DFT results

NaTl-type LiCd (Fd-3m) by r2SCAN => DOS near EF (about ±0.2 eV) 0.315 states/eV per atom, ⟨vF⟩ 10.81 10⁵ m/s
trigonal HgSiN2 (P3m1, No. 156), +1.2% biaxial strain in the (11-20) plane by PBE (remark: doubtful) => DOS near EF (about ±0.2 eV) 0.111 states/eV per atom
cubic MgGa3 (Pm-3m, No. 221), on the lattice of LuGa3 by BLYP => DOS near EF (about ±0.2 eV) 0.386 states/eV per atom, ⟨vF⟩ 11.60 10⁵ m/s, G_Hill 4.85 GPa, isotropic Young's modulus in the Voigt–Reuss–Hill (VRH) scheme 13.95 GPa, second-order elastic constant C11 49.60 GPa, second-order elastic constant C12 31.64 GPa
ω-Nb (P6/mmm) by PBEsol => DOS near EF (about ±0.2 eV) 0.923 states/eV per atom, ⟨vF⟩ 4.653 10⁵ m/s, second-order elastic constant C11 267.9 GPa, second-order elastic constant C12 148.5 GPa, second-order elastic constant C13 97.01 GPa, second-order elastic constant C33 383.9 GPa
trigonal HfMoS2Te2 (P3m1, No. 156), +1.6% biaxial strain in the (0001) plane by LDA => DOS near EF (about ±0.2 eV) 0.386 states/eV per atom
ZrTa3Si4 (Pmmm) by LDA => DOS near EF (about ±0.2 eV) 0.393 states/eV per atom
cubic LaH3 by PBE+D3 => DOS near EF (about ±0.2 eV) 0.024 states/eV per atom
cubic Fe3Ge (Pm-3m, No. 221), -1% uniaxial strain along [110] by PBE => DOS near EF (about ±0.2 eV) 0.712 states/eV per atom, ⟨vF⟩ 2.470 10⁵ m/s, spin polarisation of the electronic states near the Fermi level -62.92 %, largest local magnetic moment (spin contribution) 2.148 Bohr magnetons; vs measured: unstrained Fe3Ge (Pm-3m): ordered moment 2.2 μB (for Fe, magnetization and Mossbauer spectroscopy)
orthorhombic Sc3V3Bi2 (Amm2, No. 38), at 2 GPa by PBEsol (remark: doubtful) => DOS near EF (about ±0.2 eV) 1.155 states/eV per atom
trigonal Co3Pd5Ni2 (P3m1, No. 156), at 7.5 GPa by PBE => DOS near EF (about ±0.2 eV) 1.303 states/eV per atom, spin polarisation of the electronic states near the Fermi level -67.00 %, largest local magnetic moment (spin contribution) 1.985 Bohr magnetons
hexagonal ordered NiSe0.5S0.5 (P-6m2, No. 187), on the lattice of V2SeS by PBEsol => DOS near EF (about ±0.2 eV) 0.771 states/eV per atom, ⟨vF⟩ 3.041 10⁵ m/s
CoAuCuIn (F-43m) by PBE => DOS near EF (about ±0.2 eV) 0.662 states/eV per atom, ⟨vF⟩ 4.490 10⁵ m/s, spin polarisation of the electronic states near the Fermi level -28.96 %, largest local magnetic moment (spin contribution) 0.599 Bohr magnetons
V4CN3 (Pm-3m) by PBEsol => DOS near EF (about ±0.2 eV) 0.758 states/eV per atom, G_Hill 203.3 GPa, isotropic Young's modulus in the Voigt–Reuss–Hill (VRH) scheme 508.7 GPa, second-order elastic constant C11 726.3 GPa, second-order elastic constant C12 148.3 GPa, second-order elastic constant C44 160.1 GPa
trigonal CoIr3Ni2Si3 (P3m1, No. 156) by PBEsol => DOS near EF (about ±0.2 eV) 0.786 states/eV per atom, spin polarisation of the electronic states near the Fermi level -8.29 %, largest local magnetic moment (spin contribution) 0.659 Bohr magnetons
monoclinic SrCaCd4Bi4 (P2/m, No. 10), -1.5% biaxial strain in the (001) plane by PBE+D3(BJ) (remark: doubtful: the average over energy may be far from the value at the Fermi level itself, and can even change the other way) => DOS near EF (about ±0.2 eV) 0.057 states/eV per atom
TiCrCo2Sb2 (R3m), +0.5% uniaxial strain along [11-20] by PBEsol => DOS near EF (about ±0.2 eV) 0.559 states/eV per atom, spin polarisation of the electronic states near the Fermi level 99.95 %, largest local magnetic moment (spin contribution) 2.437 Bohr magnetons, energy difference ΔE with respect to the unstrained lattice 0.212 meV per atom, uniaxial stress σ (positive in tension) 0.871 GPa